Simulation summary

| Compound | Space group | Case | measured | Theory | Remark | Result |
|---|---|---|---|---|---|---|
| KCNS(010) surface | Pbcm, #57 | 13.1 Å thick | - | DFT (r2SCAN) | - | computed smallest valence-to-conduction band gap at the same k-point 4.687 eV |
| GaCoB$_2$O$_6$ | R$\bar{3}$, #148 | neutral vacant O site, 40-atom host supercell, chemical potentials taken from the elemental phases | - | DFT (PBEsol) | doubtful | formation energy E$_f$ 5.08 eV |
| trinickel aluminide | Pmmn, #59 | - | Ni3Al (Pm-3m): formation enthalpy -153.1 kJ/mol | WC | doubtful: it includes the strain energy of another functional's geometry | formation enthalpy -0.40 eV atom⁻¹ |
| cubic magnesium peroxide | - | Si substitutional on Mg, 1 in every 8 substituted | MgO2 (Pa-3): optical gap 4.41 eV (nanostructure, UV-Vis absorption) | hybrid DFT (HSE06) | - | computed maximum bandgap in the neighbourhood of the Fermi energy 4.562 eV; computed HOMO-LUMO gap 4.562 eV |
| AlInPSb | P3m1, #156 | - | - | DFT (r2SCAN) | - | lattice parameter a 4.218 Å; unit-cell edge length c 7.079 Å |
| Al$_4$Pd$_3$Mn | P4/mmm, #123 | - | - | hybrid DFT (HSE06) | doubtful: it includes the strain energy of another functional's geometry | formation enthalpy -0.76 eV atom⁻¹ |
| CuGeF$_6$ | P$\bar{1}$, #2 | neutral vacant Cu site, 32-atom supercell | - | DFT (r2SCAN) | - | mean outward relaxation of the nearest neighbours around the defect 0.064 Å; largest atomic shift in the host crystal 0.285 Å |
| W$_5$Ta$_4$ | I4/mmm, #139 | Nb substitutional on W (next to 8 W), 1 in every 15 substituted | - | PET-OMAD-S (machine-learned potential) | - | substitution energy -0.05 eV |
| Co$_4$LaCaP$_4$ | P4/mmm, #123 | - | - | rMS-RPBEl | doubtful: it includes the strain energy of another functional's geometry | formation enthalpy -0.87 eV atom⁻¹ |
| Sr3Cu4Al2 | C2/m | (110) surface, 16.0 Å film | - | hybrid DFT (HSE06) | - | work function φ 2.89 eV |
| thulium iron silicide (TmFe₂Si₂) | I4/mmm, tetragonal | (100)-oriented surface, 3.9 Å film | - | DFT (PBEsol) | - | spin polarisation near the Fermi level -72.13 %; largest local magnetic moment (spin contribution) 1.671 μB |
| Ga$_3$In$_2$PAs$_4$ | Cm, #8 | neutral vacant Ga site (next to 2 As and 2 P), 30-atom host supercell, chemical potentials taken from the elemental phases | - | DFT-LDA | doubtful: it includes the strain energy of another functional's geometry | formation energy E$_f$ 3.54 eV |
| Al$_6$P$_5$As | C222, #21 | - | - | hybrid DFT (HSE06) | - | computed maximum bandgap in the neighbourhood of the Fermi energy 2.143 eV; computed HOMO-LUMO gap 2.143 eV |
| YHSe2 | - | neutral Se vacancy (3-fold site) in a sheet, 32-atom cell | - | hybrid DFT (HSE06) | doubtful | electron affinity χ 3.93 eV |
| SnIrSc(10$\bar{1}$0) surface | P$\bar{6}$2m, #189 | 13.0 Å thick | - | hybrid DFT (HSE06) | - | work function φ 4.20 eV |
| Ga$_4$In$_2$As$_5$Sb | C2, #5 | neutral native As interstitial, 24-atom supercell | - | hybrid DFT (HSE06) | - | computed maximum bandgap in the neighbourhood of the Fermi energy 0.244 eV; computed HOMO-LUMO gap 0.000 eV |